DFT results

Formula & Space group & System & Method & Remark & Result & observed \\
\hline
Bi$_{2}$Cs$_{3}$Br$_{9}$ & P$\bar{3}$m1 & - & DFT (PBEsol) & - & volume 38.0 Å³ per atom & volume = 38.79 Å³/atom (diffraction) \\
perite BiPbO$_{2}$Cl & - & shear strain of +2.25% between the [010] and [001] directions & DFT (r2SCAN) & - & calculated smallest direct gap 2.542 eV & BiPbO2Cl (Cmcm): optical gap = 2.45 eV (at an unstated temperature, by diffuse reflectance, on a powder) \\
InSe & - & isolated sheet, in-plane ε$_{xx}$ = ε$_{yy}$ = -0.75% & TPSS & - & mean electron mass 0.19 electron masses & - \\
In2Se2HI & Pmm2 & - & PBE+D3(BJ) & - & energy of formation -0.11 eV per atom & - \\
PbMgSe$_{2}$ & R3m & - & DFT (r2SCAN) & doubtful: it includes the strain energy of another functional's geometry & energy of formation -0.91 eV per atom & - \\
ordered AlP$_{0.5}$As$_{0.5}$ & R3m & - & PET-OMAD-S+D3(BJ) (machine-learned potential) & - & shear modulus (Hill average) 38.53 GPa; Young's modulus (Hill average) 99.57 GPa; elastic constant C11 140.2 GPa; elastic constant C12 54.42 GPa; elastic constant C13 45.39 GPa; elastic constant C33 147.4 GPa & - \\
NiSr$_{2}$TeO$_{6}$ & I4/m & +1% [001] uniaxial strain, lateral dimensions fixed & DFT (r2SCAN) & not the ground state & calculated band gap 1.81 eV & unstrained NiSr2TeO6 (C2/m): band gap = 3.71 eV (powder, 298 K, diffuse reflectance) \\
Pb$_{2}$CGe & Pmn2$_{1}$ & - & DFT (r2SCAN) & - & volume 24.7 Å³ per atom & - \\
TiGe & F-43m & on the lattice of PbGe & SevenNet-l3i5 (machine-learned potential) & - & shear modulus (Hill average) 10.50 GPa; Young's modulus (Hill average) 28.08 GPa; elastic constant C11 42.71 GPa; elastic constant C12 21.80 GPa; elastic constant C44 10.53 GPa; Poisson's ratio (Hill average) 0.337 & - \\
PbCdI4 & No. 156 & - & PET-OMAD-S+D3(BJ) (machine-learned potential) & without LO-TO splitting & top optical phonon 141 cm⁻¹ & - \\
TaLaO$_{4}$ & P2/c & ε_[001] = -1%, uniaxial & DFT (PBEsol) & without LO-TO splitting & top optical phonon 778 cm⁻¹ & unstrained TaLaO4 (P21/c): highest zone-centre phonon = 832 cm⁻¹ (polycrystal, 97.5% dense, infrared reflectivity fit) \\
ZrCaC$_{4}$ & P$\bar{1}$ & +3.6% biaxial strain parallel to (001) & DFT (LDA) & - & density of states at the Fermi level 0.271 states/eV per atom & - \\
GdKO$_{2}$ & R$\bar{3}$m & - & DFT (r2SCAN) & - & largest spin moment on one atom 6.750 μB & - \\
Ti$_{2}$Si$_{3}$C$_{5}$ & P3m1 & - & SevenNet-0 (machine-learned potential) & without LO-TO splitting & top optical phonon 841 cm⁻¹ & - \\
Zn2AlSi & Fm-3m & at 12 GPa & DFT (r2SCAN) & doubtful & density of states within about 0.2 eV of the Fermi level 0.385 states/eV per atom; mean Fermi velocity 11.17 10⁵ m/s & - \\
cubic FeVSb & - & constrained to the NbFeSb lattice & DFT (r2SCAN) & - & shear modulus (Hill average) 51.42 GPa; Young's modulus (Hill average) 124.7 GPa; elastic constant C11 161.0 GPa; elastic constant C12 27.80 GPa; elastic constant C44 43.21 GPa & - \\